First-principles data

AlAsO$_{4}$ (space group I$\bar{4}$, #82) by r²SCAN+rVV10 -> volume per atom 16 Å3/atom; vs observed: volume = 13.29 Å³/atom (diffraction)
GeMnO$_{6}$Zn$_{2}$ (space group R3, #146) by r²SCAN+U -> volume per atom 10 Å3/atom